First-principles data

formula; symmetry; system; observed; functional; remark; result
ordered Ge1.5Sn1.5N4; Pm, No. 6; -; -; PET-MAD-S 1.6 (machine-learned potential); -; volume 14.5 Å³ per atom
CN3Zr4; Pm-3m, No. 221; -; -; DFT (PBE); -; volume 12.3 Å³ per atom
AlCu; C2/m; (100) surface, 17.3 Å film; -; DFT (PBEsol); -; density of states within about 0.2 eV of the Fermi level 0.320 states/eV per atom
In2Ga2AsSb3; P1; Ti substituting for Ga (next to 4 Sb), 1 in 8; -; DFT (LDA); doubtful: it includes the strain energy of another functional's geometry; substitution energy 1.12 eV
GeNiPdSi; P2_1/m, No. 11; (001) slab, film thickness 6.0 Å; -; DFT (PBEsol); -; "mean distance to the nearest neighbour 2.336 Å; distance between the film's outermost nuclei 4.930 Å; shortest distance between two atoms 2.271 Å"
ordered Al0.5Ga0.5As; Cm, No. 8; -; -; r2SCAN+D3(BJ); -; hole mass (harmonic mean over directions) 0.195 m_e
ordered InGaSb0.25As0.75Bi; R3m, No. 160; -; -; DFT (PBEsol); -; "density 6.454 g/cm³; mean distance to the nearest neighbour 2.661 Å; lattice constant a 4.458 Å; lattice constant c 86.13 Å; mean distance from Sb to its 4 nearest neighbours 2.676 Å; mean distance from As to its 4 nearest neighbours 2.639 Å"
silver indium ditelluride (AgInTe2); R3m, No. 160; (11-20) slab, film thickness 4.7 Å; -; DFT (PBE); -; "mean distance to the nearest neighbour 2.742 Å; distance between the film's outermost nuclei 3.250 Å; shortest distance between two atoms 2.721 Å"
tin magnesium titanium telluride SnMgTiTe4; R3m, No. 160; two-dimensional (2D) nanosheet, layer count 1; -; DFT (LDA); doubtful: it includes the strain energy of another functional's geometry; formation energy -0.40 eV per atom
hafnium(III) nitride (HfN); P6_3/mmc, No. 194; (10-10) slab, film thickness 5.4 Å; -; DFT (PBE); doubtful; density of states within about 0.2 eV of the Fermi level 0.317 states/eV per atom
In3GaSe3S; P3m1; -; -; r2SCAN+D3(BJ); -; "lattice constant a 3.912 Å; lattice constant c 16.63 Å"
lanthanum chromium germanide LaCrGe3; P6_3/mmc, No. 194; Mn at the Cr position, dopant: Mn, 16.7%; -; DFT (r2SCAN); -; "density of states within about 0.4 eV of the Fermi level 0.348 states/eV per atom; spin polarisation near the Fermi level 20.69 %; net spin moment of the cell 14.03 μB; largest spin moment on one atom 3.430 μB"
MoSeTe; P6_3mc, No. 186; two-dimensional (2D) nanosheet, layer count 1; -; PET-OMAD-S+D3(BJ) (machine-learned potential); -; formation energy -0.26 eV per atom
MoSSe; P-6m2, No. 187; neutral Se monovacancy, supercell size: 24 atoms, reference: pure elements; -; PBE+D3(BJ); -; formation energy 2.86 eV
MnP-type PdGe; Pnma; (010) surface, 7.1 Å film; -; DFT (PBEsol); -; density of states within about 0.4 eV of the Fermi level 0.420 states/eV per atom
MnCoP; Pnma; (010) surface, 6.8 Å film; -; DFT (LDA); -; "density of states within about 0.2 eV of the Fermi level 0.708 states/eV per atom; spin polarisation near the Fermi level -18.11 %; largest spin moment on one atom 3.251 μB"
vanadium tantalum oxide VTaO4; I-4m2, No. 119; -; -; DFT (PBEsol); -; magnetic moment 0.32 μB per atom
Hf2Zr2CN3; R-3m; O substituting for N (next to 3 Hf and 3 Zr), 16.7% O; -; DFT (PBE); -; "lattice constant a 3.251 Å; lattice constant c 31.95 Å; mean distance from the doped site to its 6 nearest neighbours 2.370 Å; change in volume per atom 0.264 %"
vanadium niobium sulfide VNbS4; Cmmm, No. 65; (100) slab, film thickness 4.1 Å; -; DFT (PBEsol); -; work function 5.41 eV
m-hafnium(IV) oxide; -; -; smallest direct gap = 5.61 eV (monoclinic, powder, 300 K, diffuse reflectance); hybrid DFT (HSE06); -; calculated smallest direct gap 5.665 eV
manganese silicon nitride (MnSiN2); Pna2_1, No. 33; Bi at the Si position, substituted fraction x = 1/8; -; MACE-MPA-0 (machine-learned potential); -; substitution energy 5.22 eV
ordered Sc0.5Al0.5N; Cm, No. 8; Fe at the Al position, +1.5% (10-10) biaxial strain ({211} of the parent cubic lattice), 1 out of 9 replaced; -; DFT (PBEsol); -; "net spin moment of the cell 5 μB; largest spin moment on one atom 3.573 μB"
zincblende mercury(II) selenide; -; (110) slab, film thickness 13.1 Å; bulk HgSe (F-43m): band gap = 0.0 eV (zero-gap material); hybrid DFT (HSE06); -; calculated smallest direct gap 0.897 eV
awaruite (FeNi3); -; (111) slab, film thickness 4.1 Å; -; vdW-DF-C09; -; "density of states within about 0.2 eV of the Fermi level 1.235 states/eV per atom; spin polarisation near the Fermi level -67.87 %; largest spin moment on one atom 2.859 μB"
CGePb2; P-4m2, No. 115; P at the Ge position, dopant: P, 25%; -; DFT (PBEsol); -; "lattice constant a 4.054 Å; lattice constant c 5.961 Å; mean distance from the doped site to its 4 nearest neighbours 2.675 Å; change in volume per atom -0.950 %"
TaVO5; P21/m; (010) surface, 3.7 Å film; -; DFT (PBEsol); -; "mean distance to the nearest neighbour 1.766 Å; distance between the film's outermost nuclei 2.206 Å; shortest distance between two atoms 1.630 Å"
potassium sodium nickel fluoride KNaNiF6; F-43m, No. 216; -; -; MS2; -; volume 13.4 Å³ per atom
Br4CdCl2Ge; -; two-dimensional (2D) nanosheet; -; DFT (PBEsol); doubtful; hole mass (harmonic mean over directions) 2.054 m_e
zirconium tungsten sulfide ZrWS4; Pc, No. 7; -; -; PBE+SOC; -; density of states within about 0.4 eV of the Fermi level 0.431 states/eV per atom
KO12P3Sn4; R3c, No. 161; -; -; hybrid DFT (HSE06); -; calculated band gap 4.81 eV
ordered In0.5Ga0.5S0.5Se0.5; R3m, No. 160; -; -; PBE+D3(BJ); -; formation energy -0.55 eV per atom
Ir3SeTe5; Cm, No. 8; -; -; DFT (r2SCAN); -; formation energy -0.37 eV per atom